Sr3Ga2P4 (C2/c); DD-RSH-CAM with spin-orbit coupling; theoretical energy gap: 1.94 eV
Ge3Mn5 (P6_3/mcm); DFT-r2SCAN; formation energy: -0.19 eV/atom
BeGeN2 (Pna21); DFT-r2SCAN; energy cost of the most favourable interchange of two atoms of different species: 1.68 eV
As4BeMgSn2 (I-4), Mg_i defect; the study of a defect (r²SCAN+rVV10, against HSE06's band edges); E_form (mid-gap Fermi level, growth conditions favoring the defect): 1.79 eV; midgap interstitial formation energy E_form relative to the elemental phase: 0.64 eV
NaMg4P3 (P4/mmm), (001) surface, against: water; HSE06, as a correction to r²SCAN+rVV10 (remark: the crystal distorts in a learned potential); ionization energy (HSE06): 4.19 eV; electron affinity (EA) from the HSE06 hybrid functional: 2.76 eV
AuHf8Zr7O32 (P1); PBE0; volume: 11.2 Å³/atom
O10SnTi4 (P-1); DFT-HSE06; theoretical smallest direct gap: 3.45 eV
LaOS (Cmce); r²SCAN+rVV10; hydrogenic acceptor level depth EA − EV: 129.2 meV; effective Bohr radius of a hydrogenic acceptor: 3.9 Å; shallow-donor binding energy in the hydrogenic effective-mass approximation: 116.1 meV; hydrogenic donor radius: 4.18 Å; ε_static (point-charge screening): 14.6
B2Ni5 (11-1) (C2/c); RPBE; RPBE adsorption energy of H: -0.57 eV
SrAl2O4 (strontium aluminate) (C2); DFT-HSE06; theoretical energy gap: 5.97 eV; vs expt.: SrAl2O4 (P21): optical gap = 6.5 eV (onset of fundamental absorption in VUV spectra)
Ba3Sn2 (102) (P4_32_12); r²SCAN+rVV10; ionization energy: 2.18 eV
6H-AlCaSi; DFT-r2SCAN; net magnetization: 0.00 Bohr magnetons per atom
ZnV2O6 (zinc metavanadate) (Pbcn); r²SCAN+U (on a learned potential's structures, which DFT didn't relax again where its forces were small, with any size correction from that potential's own relaxations) (remark: here with no correction for the supercell's size); diffusion barrier of interstitial hydrogen along the most favourable path: 0.799 eV
Ba2Nb2O7 (Cmcm); DFT-HSE06; theoretical smallest direct gap: 3.94 eV; theoretical band gap in the presence of spin-orbit coupling: 3.93 eV; crystallographic density Dx: 5.89 g/cm^3; energy relative to competing phases: 7 meV/atom
Ca3MgO4 (Cmmm), Cr on Mg's site; the study of a defect in HSE06 (with r²SCAN's lattice and size correction); donor ionisation energy EC − ED calculated with HSE06: 2.18 eV; defect acceptor ionization energy EA − EV calculated with HSE06: 4.95 eV; HSE06-calculated depth ΔE of the deepest defect level from the closer of Ec and Ev: 2.18 eV
TiGeO4 (Cmmm), (100) surface; r²SCAN+rVV10; electron affinity at the semilocal level: 6.09 eV; semi-local DFT ionization potential (IP): 7.80 eV
Cu6InO8 (Fm-3m), (331) surface; DFT-r2SCAN; specific surface energy: 0.96 J m⁻²
A-site-ordered spinel Cr4InLiS8; r²SCAN+U; volume: 19.0 Å³/atom
CuPt2 (P-3m1); DFT-r2SCAN; volume: 14.2 Å³/atom
Ni4SiTb (221) (Cmmm), no spin; DFT-r2SCAN; specific surface energy: 2.06 J m⁻²
CdS27Zn26 (F-43m); r²SCANh; net magnetization: 0.00 Bohr magnetons per atom
AsCeCuH (01-12) (P-3m1); DFT-r2SCAN; specific surface energy: 0.88 J m⁻²
Pt6TaY (P4/mmm), H_i defect; DFT-r2SCAN; Δμ_tot of the cell upon incorporation of a single H atom: 0.00 Bohr magnetons
Mn3NZn antiperovskite (100); DFT-r2SCAN; oxygen adsorption energy calculated with the r²SCAN functional: -0.99 eV; carbon adsorption energy calculated with the r²SCAN functional: 2.23 eV; carbon adsorption energy minus oxygen adsorption energy with the r2SCAN meta-GGA functional: 3.22 eV
OsPt8Ga7Sn8 (F-43m); DFT-r2SCAN; modulus of elasticity in shear: 29 GPa; elastic modulus: 82 GPa
Ga8RuSc2 (101) (P4/mmm); DFT-r2SCAN; work function Φ: 4.13 eV
NTiZnZr (Cmcm); DFT-r2SCAN; formation energy: -1.21 eV/atom
In7O28Si8Y (C2); r²SCANh; volume: 12.0 Å³/atom
CdSSe4Zn4 (Imm2), V_Zn^{×} defect, Zn-rich; r²SCAN+rVV10; formation enthalpy: 3.78 eV
CaV2O6 (calcium metavanadate) (C2/m), (20-1) slab; DFT-r2SCAN; specific surface energy: 0.44 J m⁻²
ScSi5Sn18Zr30 (R-3m); DFT-r2SCAN; formation energy: -0.72 eV/atom
CdPSbSn (Cc); r²SCAN+rVV10; crystallographic density Dx: 5.42 g/cm^3; energy relative to competing phases: 20 meV/atom; cohesion energy: 2.87 eV/atom